Benchmark for C14H14Cu2I2N4 (P-1)

### Volume
| source | value | notes |
|---|---|---|
| r2SCAN+rVV10 | 11.32 Å³/atom | calculated |
| lab | 11.64 Å³/atom | 150 K, diffraction |